First-principles data

PBE0@PBE predicts that triclinic ordered In$_4$Ge$_{0.5}$Si$_{0.5}$O$_8$ (space group P$\bar{1}$) (pressurized to 6 GPa) has a calculated E$_g$^dir of 3.656 eV. In experiments on MoTe2 (P63/mmc), the smallest direct gap is 1.03 eV (room-temperature photoluminescence). LDA gives 2H-molybdenum ditelluride a calculated E$_g$^dir of 1.021 eV. Experimentally, GaInS3 (P61) has a band gap of 2.73 eV (imaging spectroscopic ellipsometry). GGA-PBEsol gives rhombohedral GaInS$_3$ (space group R3c) (remark: doubtful: the gap is so narrow that the bands may be crossed or inverted) a calculated E$_g$^dir of 0.209 eV. Experimentally, BiI (C2/m) has a band gap of 0.14 eV (ARPES on cleaved). GLLB-SC gives β-bismuth monoiodide (space group C2/m) a calculated E$_g$^dir of 1.308 eV. HSE predicts that rhombohedral ordered CdS$_{0.2}$Se$_{0.8}$ (space group R3m) has a calculated E$_g$^dir of 1.598 eV. SCAN gives ScAl7N8 (space group Cm) (+4.5% shear strain between [100] and [001]) a calculated E$_g$^dir of 4.530 eV. HSE predicts that tetragonal In$_2$Ba$_3$O$_6$ (space group I4/mmm) (under uniaxial strain of -2.4% in the [001] direction) has a calculated E$_g$^dir of 2.712 eV. LDA gives SrAl2ZrO6 (space group I-42m) a calculated E$_g$^dir of 2.775 eV. HSE06@PBE predicts that monoclinic GeSiAs$_2$O (space group Cc) ((100) plane strained biaxially by -2.4%) (remark: doubtful: the step to a band edge, which was taken from another method's bands, may not hold here) has a calculated E$_g$^dir of 1.439 eV. r²SCAN predicts that monoclinic ordered ScGa$_{0.5}$Al$_{0.5}$O$_3$ (space group Cm) has a calculated E$_g$^dir of 4.627 eV. GW (G0W0@PBE) gives monoclinic ordered In$_{0.25}$Ga$_{0.5}$Al$_{0.25}$P (space group Cm) a calculated E$_g$^dir of 1.950 eV. GGA-PBE predicts that a 2D sheet of GaTe (gallium(II) telluride) (in-plane uniaxial ε = +1.5%, ⊥ shortest lattice translation) has a calculated E$_g$^dir of 1.537 eV. GGA-PBEsol predicts that monoclinic ZrCl$_4$ (zirconium(IV) chloride) (space group P2/c) (applied [010]–[001] shear of +1.5%) has a calculated E$_g$^dir of 3.529 eV. GW (G0W0@PBE) predicts that orthorhombic PdSr$_2$O$_3$ (space group Immm) has a calculated E$_g$^dir of 2.078 eV. PBEsol0 gives orthorhombic ordered Sc$_{0.75}$In$_{0.25}$N (space group Pmmm) a calculated E$_g$^dir of 2.477 eV. GGA-PBE gives orthorhombic BiSn$_2$ScO$_6$ (space group Imm2) ((001) plane strained biaxially by -1.5%) a calculated E$_g$^dir of 0.972 eV.